Simulation summary

LDA run on Ag2TaNbO6 (space group R-3), on the lattice of Na2TaNbO6 finished: theoretical band gap = 1.4 eV
MACE-MPA-0 (machine-learned potential) run on tetragonal WSi2 (space group I4/mmm), -0.5% biaxial strain in the (100) plane finished: strain energy per atom = 1.376 meV/atom, mean in-plane stress (negative in compression) = -3.265 GPa
PBEsol run on GaAlNAs (space group P3m1) finished: theoretical density = 4.674 g/cm3, average distance from each atom to its closest neighbor = 2.060 Å, a-axis length = 3.565 Å, unit-cell parameter c = 5.990 Å, avg. NN distance at the As site (4 neighbors) = 2.375 Å
PBE run on Si5C4Ge (space group Cm) finished: E_f = 0.2 eV/atom
GW (G₀W₀@PBE) run on sphalerite-type cadmium telluride finished: theoretical band gap = 1.2 eV [experimental value: band gap 1.45 eV (bulk)]
PBEsol run on TiHf2CN2 (space group Pm) finished: density of states within about 0.4 eV of the Fermi energy = 0.307 states/eV per atom
PBE run on AlGaIn2N4 (space group Pm), +3.6% [001]/[010] shear strain finished: theoretical band gap = 0.8 eV
GFN1-xTB (tight binding) run on TiSnPt2S8 (space group C2/m), +3.6% biaxial strain in the (001) plane, other dimensions held (remark: doubtful: it relaxed to a cell whose proportions differ from the given one's by over 8%) finished: theoretical band gap = 0.5 eV
PET-OMAD-S (machine-learned potential) run on GeSiO4 (space group P21212), +2.4% biaxial strain in the (100) plane finished: mean atomic volume = 9 A^3/atom
PBE run on Sn2Zn2Au (space group Ccc2) finished: density of states within about 0.2 eV of the Fermi energy = 0.399 states/eV per atom
PBEsol run on Zn5La (space group P6/mmm), biaxially strained by -2.4% in the (0001) plane finished: a-axis length = 5.225 Å, unit-cell parameter c = 4.267 Å, theoretical density = 7.667 g/cm3, average distance from each atom to its closest neighbor = 2.680 Å, minimum distance from Zn to its nearest neighbors = 2.612 Å, maximum distance from Zn to its first-shell neighbors = 2.613 Å [experimental value: unstrained Zn5La (CaCu5 type, P6/mmm): a = 5.427, c = 4.225 Å]
PBEsol run on rock-salt lanthanum monosulfide (space group Fm-3m) finished: elastic stiffness c44 = 23.22 GPa, Poisson's ratio (Hill) = 0.292, longitudinal wave speed cL in a polycrystal = 5.057 km s⁻¹, polycrystalline shear wave velocity = 2.740 km s⁻¹, θD from elastic constants = 313.7 K [experimental value: Debye temperature 276 K (calorimetric, low-temperature specific heat)]
LDA run on SnSiO4 (space group Pc), biaxially strained by -2% in the (001) plane finished: theoretical band gap = 2.8 eV
r2SCAN run on BiSbSe3 (space group R3m), at 4 GPa finished: theoretical smallest valence-to-conduction band gap at the same k-point = 0.310 eV
PBEsol run on Ge3Si3N8 (space group P-6), biaxially strained by -3% in the (0001) plane (remark: doubtful) finished: strain energy per atom = 30.57 meV/atom
WC run on CdAg3 (space group Pnnm), biaxially strained by +1% in the (100) plane finished: theoretical band gap = 0.0 eV
r2SCAN run on perovskite cesium cadmium fluoride, uniaxial strain ε = +2.4% along [001] finished: theoretical density = 5.487 g/cm3, average distance from each atom to its closest neighbor = 2.429 Å, minimum distance from Cd to its nearest neighbors = 2.231 Å, maximum distance from Cd to its first-shell neighbors = 2.298 Å, mean ε_trans = -0.569 % [experimental value: unstrained CsCdF3 (perovskite (cubic), Pm-3m): density 5.639 g/cm³ (298 K, X-ray)]
r2SCAN run on HgSnSeTe (space group Pmm2), uniaxial strain ε = +1.5% along [010] finished: a-axis length = 4.427 Å, cell parameter along the b axis = 5.856 Å, unit-cell parameter c = 4.514 Å, theoretical density = 7.462 g/cm3, average distance from each atom to its closest neighbor = 2.848 Å, minimum distance from Se to its nearest neighbors = 2.730 Å
PBEsol run on SnFe3Mn3Ge (space group P-6m2) finished: theoretical band gap = 0.0 eV
r2SCAN+rVV10 run on HfZrO4 (space group P-4m2) (remark: doubtful: it includes the strain energy of another functional's geometry) finished: E_f = -3.9 eV/atom
GFN1-xTB (tight binding) run on W3NbS8, ultrathin sheet, uniaxial strain of -2.4% parallel to the shortest primitive vector finished: density of states within about 0.2 eV of the Fermi energy = 0.517 states/eV per atom, strain energy per atom = 5.493 meV/atom, in-plane uniaxial stress (+ tensile, − compressive) = -2.463 N/m
PBEsol run on half-Heusler CoNbSb (space group F-43m) finished: min. optical phonon freq. at Γ (imag. as negative) = 198.9 1/cm
SevenNet-0 (machine-learned potential) run on Ge6SiC5 (space group Cm) (remark: doubtful: it relaxed to a cell whose proportions differ from the given one's by over 8%) finished: mean atomic volume = 13 A^3/atom
r2SCAN run on Ru4Nb3Ti (space group P4/mmm) finished: density of states within about 0.2 eV of the Fermi energy = 1.063 states/eV per atom